PET-OMat-S (machine-learned potential) predicts that trigonal ordered Hg₀.₅Zn₀.₅Se₀.₅Te₀.₅ (space group P3m1, trigonal) (+3% equibiaxial strain in (11-20)) has an energy relative to the unstrained structure of 12.35 meV atom⁻¹ and an average in-plane stress (σ_xx + σ_yy)/2 (tensile > 0) of 2.148 GPa. GLLB-SC predicts that cubic ordered BaHf₀.₂₅Zr₀.₇₅O₃ (space group Im-3m, cubic) has a m_e* of 0.56 m_e. r2SCAN predicts that rock-salt ThN (space group Fm-3m, cubic) has a compression modulus of 186 GPa. Measurements on it find a bulk modulus of 175 GPa (NaCl-type, synchrotron XRD). PBE+U predicts that Ba2SrNi2O5 (space group Immm) has a volume per atom of 16.1 Å³ per atom. PBEsol predicts that B2AlP3 (space group Imm2) (remark: doubtful: the gap is so narrow that the bands may be inverted) has a m_e* of 0.33 m_e. LDA predicts that trigonal Mn₂AsBr (space group P3m1, trigonal) (under 1 GPa pressure) has a volume per atom of 19.9 Å³ per atom. PBE predicts that β-Sn₃N₄ (remark: doubtful) has a single-crystal elastic constant C44 of 33.38 GPa, a Poisson's ratio (Hill) of 0.355, a Vickers hardness (empirical model) of 5.201 GPa, a polycrystalline longitudinal elastic wave velocity v_l of 5.187 km s⁻¹, a v_t (polycrystal) of 2.459 km s⁻¹ and a Debye temperature Θ_D from the average sound velocity of 319.3 K. When Sn3N4 (γ, spinel, Fd-3m) is measured, the Vickers hardness is 11 GPa. PBE+D3(BJ) gives monoclinic HfSeTe (space group C2/m, monoclinic) (-1% uniaxial deformation along [010]) a calculated band-gap energy of 0.00 eV. HSE06@PBE gives SnSi7 (space group Amm2) (remark: doubtful: the step to a band edge, which was taken from another method's bands, may not hold here) a calculated minimum direct energy gap of 0.824 eV. rev-vdW-DF2 predicts that monoclinic ScSbSe₂Te (space group P2/m, monoclinic) has a volume per atom of 27.6 Å³ per atom. PBE gives CoNi2GeAl2 (space group P4mm) (-2.4% uniaxial strain along [110]) an average DOS within approximately ±0.2 eV of the Fermi level of 0.452 states/eV per atom, a spin polarization near the Fermi level of -0.14 %, a maximum atom-resolved spin moment of 0.611 μ_B, an energy relative to the unstrained structure of 3.642 meV atom⁻¹ and a uniaxial stress (+ tensile, − compressive) of -4.024 GPa. PBEsol gives L12 MnNi3 (space group Pm-3m) a Debye temperature Θ_D from the average sound velocity of 525.5 K. PBE gives a sheet of GeSe (+3% biaxial strain in its plane) (remark: without LO-TO splitting) a highest-frequency Γ mode without LO–TO splitting of 237 cm-1. PET-OMat-S (machine-learned potential) predicts that Mg6S4SeTe (space group P3m1) has a min. optical phonon freq. at Γ (imag. as negative) of 29.54 cm-1. PBE predicts that PtAu (space group P4/mmm) (-0.5% biaxial strain in the (110) plane) has an average DOS within approximately ±0.2 eV of the Fermi level of 0.830 states/eV per atom, a mean Fermi speed of 4.756 10⁵ m/s, an energy relative to the unstrained structure of 0.188 meV atom⁻¹ and an average in-plane stress (σ_xx + σ_yy)/2 (tensile > 0) of -0.481 GPa. HSE06@PBE predicts that hexagonal ordered In₀.₅Ga₀.₅S (space group P-6m2, hexagonal) (+0.75% equibiaxial strain in (0001)) has a calculated minimum direct energy gap of 1.655 eV. PBE predicts that NbTaGe2 (space group P4/mmm) has a volume per atom of 18.2 Å³ per atom. PBE gives Al2AsP (space group P-4m2) a Hill-averaged shear modulus G_H of 43.68 GPa, an aggregate Young's modulus Y (VRH) of 109.7 GPa, a single-crystal elastic constant C11 of 141.7 GPa, a single-crystal elastic constant C12 of 28.01 GPa and a single-crystal elastic constant C13 of 54.64 GPa. PBE0@PBE gives InAlGa2As4 (space group Cm) a calculated minimum direct energy gap of 1.411 eV. PBEsol gives BN (space group F-43m) (+1.5% uniaxial strain along [111]) a min. optical phonon freq. at Γ (imag. as negative) of 1005 cm-1. PBEsol predicts that monoclinic In₂GeSiO₇ (space group Cm, monoclinic) (under biaxial strain of -2.25% in the (001) plane, other dimensions fixed) has a m_e* of 0.31 m_e. r2SCAN gives tetragonal ordered ZnS₀.₅Se₀.₅ (space group P4/nmm, tetragonal) an E_f of -0.59 eV/atom. LDA gives AlB2-type HfB₂ (space group P6/mmm, hexagonal) an average DOS within approximately ±0.2 eV of the Fermi level of 0.099 states/eV per atom. PBEsol predicts that MgZn2O3 (space group P3m1) (-3% biaxial strain in the (10-10) plane) has an energy relative to the unstrained structure of 11.91 meV atom⁻¹ and an average in-plane stress (σ_xx + σ_yy)/2 (tensile > 0) of -5.072 GPa. GW (G₀W₀@LDA) gives trigonal Al₂InP₃ (space group P3m1, trigonal) (fixed InAl₂As₃ cell) a calculated minimum direct energy gap of 1.715 eV. PBEsol gives KNa3In2Al2 (space group P-4m2) (+1% uniaxial strain along [110]) a unit-cell edge length a of 5.155 Å, a c of 7.266 Å, a density ρ of 3.369 g cm⁻³, a mean nearest-neighbor separation of 3.133 Å, a distance from aluminum to the closest atom in its first coordination shell of 3.112 Å and a maximum first-shell Al–neighbour separation r_max of 3.762 Å. WC gives monoclinic ScLaO₃ (space group P2/m, monoclinic) a hole effective mass (harmonic mean over directions) of 1.572 m_e. PBE predicts that S (space group P3121) (remark: doubtful: it relaxed to a cell whose proportions differ from the given one's by over 8%) has a volume per atom of 33.1 Å³ per atom. In the lab, S (Fddd) shows a volume of 25.76 Å³/atom (298 K, diffraction). PBE predicts that monoclinic ordered Al₁.₇₅In₀.₂₅NP (space group Cm, monoclinic) has a calculated band-gap energy of 0.35 eV. MACE-MPA-0 (machine-learned potential) gives Co3Ni2Si10 (space group R-3m) (-2.4% biaxial strain in the (11-20) plane) a volume per atom of 12.8 Å³ per atom. PBE gives cubic MoNi (space group Pm-3m, cubic) a volume per atom of 13.4 Å³ per atom. SCAN predicts that Ti2MoN3 (space group P-3m1) (at 10 GPa) has an average DOS within approximately ±0.2 eV of the Fermi level of 0.477 states/eV per atom.